Simulation summary

Within vdW-DF-C09, A15 Cr3Pt (Pm-3n) (started as Pm-3n) (remark: doubtful: it includes the strain energy of another functional's geometry) is found to have a ΔE (vs. P63/mmc phase) of -12.05 meV/atom.
TaNiSi2 (Pmn21, no. 31) was studied in AM05, where its volume equals 12.9 Å^3/atom.
Within PW91, LiTaO3 (R-3c) (-0.75% uniaxial strain along [1-100]) is found to have a volume of 10.9 Å^3/atom. Experimentally, unstrained LiTaO3 (R3c) has a volume of 10.56 Å³/atom (diffraction).
MnNi2Zn (Pmmm) was studied in WC, where its N(E) within ~0.2 eV of EF equals 0.450 states/eV per atom, its average electron speed at the Fermi level equals 4.429 10⁵ m/s, its spin polarization around the Fermi energy equals 4.84 % and its largest on-site spin moment equals 3.332 μB.